Formula  Symmetry  System  Functional  Mean atomic volume [Å3/atom]  experiment
B2 MgSc  -  -  SevenNet-l3i5 (machine-learned potential)  23.2  -
AuAg3  P-6m2  -  DFT (r2SCAN)  17.4  -
Hf2TaMoC4  I4/mmm  -  DFT (r2SCAN)  11.5  -
Cu3PSe4 (copper selenophosphate)  I-42m  -  optPBE-vdW  21.6  Cu3PSe4 (Pmn21): volume 20.39 Å³/atom (diffraction)
LaIrGe  P4/nmm  -  vdW-DF3-opt1  21.4  -
CdZn3SeTe3  Amm2  -  Stillinger-Weber (force field)  28.2  -
Rh2Sb  Fm-3m  -  DFT-PBEsol  17.7  Rh2Sb (Pnma): volume 15.89 Å³/atom (diffraction)
GaAl2N3  P-3m1  at 4 GPa  DFT-PBEsol  8.5  -
ZnGa2HfN4  I-42m  -  DFT (r2SCAN)  12.4  -
GeO2 (germanium dioxide)  Pna2_1  uniaxially strained by -1% along [100]  SevenNet-0 (machine-learned potential)  16.2  unstrained GeO2 (P42/mnm): volume 9.22 Å³/atom (diffraction)
chalcopyrite AgGaS2  I-42d  -1.5% uniaxial strain along [001]  N12  21.0  unstrained AgGaS2 (I-42d): volume 21.15 Å³/atom (diffraction)
LiAuH2  R-3m  uniaxially strained by +1.5% along [0001]  optB88-vdW  10.8  -